Computed values

## tetragonal ZnSO₄ in I4̄
hybrid DFT (HSE06) results
volume: 16 Å³/atom
expt.: ZnSO4 (Pnma): volume = 11.55 Å³/atom (diffraction)

## cubic Mn₂CrSi in Fm3̄m
DFT (PBE) results
volume: 11 Å³/atom

## cubic Cs₂KAsF₆ in Fm3̄m
hybrid DFT (HSE06) results
volume: 20 Å³/atom

## hexagonal CsNiF₃
DFT (PBE) results
volume: 19 Å³/atom
expt.: volume = 17.60 Å³/atom (diffraction)

## cubic TmMg₃ in Pm3̄m
DFT (r2SCAN) results
volume: 25 Å³/atom

## hexagonal Li₂ScIn in P6₃/mmc
DFT (r2SCAN) results
volume: 18 Å³/atom

## orthorhombic Ti₃AsH in Cmcm
DFT (r2SCAN) results
volume: 13 Å³/atom

## tetragonal LaPO₄ in I4₁/amd
DFT (r2SCAN) results
volume: 14 Å³/atom
expt.: LaPO4 (P21/c): volume = 12.74 Å³/atom (diffraction)

## K3NiO3 in P21/m
DFT (r2SCAN) results
volume: 20 Å³/atom

## cubic Ni₈B in Fm3̄m
DFT (r2SCAN) results
volume: 10 Å³/atom

## rhombohedral KIF₆ in R3
DFT (r2SCAN) results
volume: 17 Å³/atom

## tetragonal Ba₅In₂Sn in I4/mcm
r²SCAN+rVV10 results
volume: 44 Å³/atom

## tetragonal MnNiGe in P4/nmm
r²SCAN+rVV10 results
volume: 13 Å³/atom

## trigonal ReOs₂B in P3m1, no spin
DFT (r2SCAN) results
volume: 12 Å³/atom

## rhombohedral BeB₂O₃F₂ in R3
DFT (PBE) results
volume: 9 Å³/atom

## cubic TlAgMg₂F₆ in Fm3̄m
DFT (r2SCAN) results
volume: 13 Å³/atom